Calculated properties

formula & symmetry & expt. & functional & volume [Å³/atom] \\
\hline
triclinic CuWO4 & P-1 & volume = 11.10 Å³/atom (diffraction) & GGA-PBEsol & 11.0 \\